First-principles data

Q: What does r2SCAN meta-GGA give for MnRu in Pnma, #62?
A: The largest sphere-integrated spin magnetic moment is 3.45 μ_B and the stabilization energy of the best altermagnetic state over the best competing magnetic state is -103 meV per magnetic atom.

Q: What does r2SCAN meta-GGA give for Sc2FeGa3 in P63/mmc, #194?
A: The largest sphere-integrated spin magnetic moment is 2.54 μ_B and the stabilization energy of the best altermagnetic state over the best competing magnetic state is -19 meV per magnetic atom.

Q: What does r2SCAN meta-GGA give for Zr2VAu in P4/mmm?
A: The largest sphere-integrated spin magnetic moment is 1.98 μ_B.

Task: estimate the r2SCAN meta-GGA result for NiIrPt in P4mm, #99.
Answer: largest sphere-integrated spin magnetic moment 1.00 μ_B

Q: What does r2SCAN meta-GGA give for Mn4CoGaN2 in P-6m2, #187?
A: The largest sphere-integrated spin magnetic moment is 3.02 μ_B.

Q: What does r²SCAN+rVV10 give for FeNbS5 in P21/m?
A: The largest sphere-integrated spin magnetic moment is 3.41 μ_B.

Q: What does r2SCAN meta-GGA give for La5Co in C2/m, #12?
A: The largest sphere-integrated spin magnetic moment is 0.20 μ_B.

Task: estimate the r²SCAN+U result for CaMg14VO16 in P4/mmm, #123.
Answer: largest sphere-integrated spin magnetic moment 2.22 μ_B

Q: What does r²SCAN+U give for Na3NiOs2O9 in P-3m1, #164?
A: The largest sphere-integrated spin magnetic moment is 1.74 μ_B.

Task: estimate the r2SCAN meta-GGA result for Mn5Pt6Cu in Immm, #71.
Answer: largest sphere-integrated spin magnetic moment 4.04 μ_B

Q: What does r²SCAN+rVV10 give for CmHBr2 in P63/mmc?
A: The largest sphere-integrated spin magnetic moment is 6.30 μ_B.

Task: estimate the r²SCAN+rVV10 result for Ti3OsSe8 in C2/m.
Answer: largest sphere-integrated spin magnetic moment 0.74 μ_B

Q: What does r²SCAN+U give for MgZnNiMnTi4O12 in P1?
A: The largest sphere-integrated spin magnetic moment is 4.11 μ_B.

Q: What does r2SCAN meta-GGA give for CrU2N3 in Immm, #71?
A: The largest sphere-integrated spin magnetic moment is 1.91 μ_B.

Q: What does r²SCAN+rVV10 give for Tl2Pb3NpSe6 in C2/m, #12?
A: The largest sphere-integrated spin magnetic moment is 3.12 μ_B.

Q: What does r²SCAN+U give for SrZnMn(PO4)2 in P-1?
A: The largest sphere-integrated spin magnetic moment is 4.17 μ_B.

Q: What does r²SCAN+rVV10 give for RbCmSe2 in R-3m?
A: The largest sphere-integrated spin magnetic moment is 6.77 μ_B.

Task: estimate the r²SCAN+U result for TlCuZrF7 in Cmcm, #63.
Answer: largest sphere-integrated spin magnetic moment 0.83 μ_B

Q: What does r2SCAN meta-GGA give for Y3Fe4Si4 in I-43m, #217?
A: The largest sphere-integrated spin magnetic moment is 2.06 μ_B and the stabilization energy of the best altermagnetic state over the best competing magnetic state is -13 meV per magnetic atom.

Task: estimate the r2SCAN meta-GGA result for CePd2Ge2 in I4/mmm, #139.
Answer: largest sphere-integrated spin magnetic moment 0.96 μ_B
Experimentally, it has an ordered moment of 0.85 μB (ThCr2Si2-type tetragonal, powder, for Ce, 1.8 K, neutron diffraction).

Q: What does r²SCAN+U give for Ca2Mn2O5 in Pbam, #55?
A: The largest sphere-integrated spin magnetic moment is 3.15 μ_B and the stabilization energy of the best altermagnetic state over the best competing magnetic state is -96 meV per magnetic atom.

Task: estimate the r2SCAN meta-GGA result for ZrTi12Sn3 in Pmmm, #47.
Answer: largest sphere-integrated spin magnetic moment 0.83 μ_B

Task: estimate the r2SCAN meta-GGA result for GdPdSb in P63mc, #186.
Answer: largest sphere-integrated spin magnetic moment 7.07 μ_B and stabilization energy of the best altermagnetic state over the best competing magnetic state -6.0 meV per magnetic atom

Task: estimate the r²SCAN+U+rVV10 result for Mn2SiO3(OH)2·H2O in Pca21.
Answer: largest sphere-integrated spin magnetic moment 4.21 μ_B, avg. spin splitting (VBM − 1 eV to VBM) 0.008 eV, splitting between spin-up and spin-down bands averaged over the bottom 1 eV of empty states 0.011 eV and stabilization energy of the best altermagnetic state over the best competing magnetic state -0.1 meV per magnetic atom

Q: What does r2SCAN meta-GGA give for LaY4 in Cmmm?
A: The largest sphere-integrated spin magnetic moment is 0.21 μ_B.

Q: What does r2SCAN meta-GGA give for Mg2MnPd4Sb in R-3m, #166?
A: The largest sphere-integrated spin magnetic moment is 4.25 μ_B.

Q: What does r2SCAN meta-GGA give for LaCo5Ge3 in Cmcm?
A: The largest sphere-integrated spin magnetic moment is 1.82 μ_B and the stabilization energy of the best altermagnetic state over the best competing magnetic state is -72 meV per magnetic atom.

Q: What does r²SCAN+U give for Cs2NpO4 in I4/mmm, #139?
A: The largest sphere-integrated spin magnetic moment is 0.95 μ_B.

Q: What does r2SCAN meta-GGA give for Y5Co2Te in I4/mcm, #140?
A: The largest sphere-integrated spin magnetic moment is 1.31 μ_B and the stabilization energy of the best altermagnetic state over the best competing magnetic state is -29 meV per magnetic atom.

Task: estimate the r2SCAN meta-GGA result for Zr4CoZn3 in P4/mmm, #123.
Answer: largest sphere-integrated spin magnetic moment 1.64 μ_B

Task: estimate the r2SCAN meta-GGA result for ThSi2-type PuSi2.
Answer: largest sphere-integrated spin magnetic moment 4.99 μ_B

Q: What does r2SCAN meta-GGA give for HfTi4Ta in C2/m?
A: The largest sphere-integrated spin magnetic moment is 0.95 μ_B.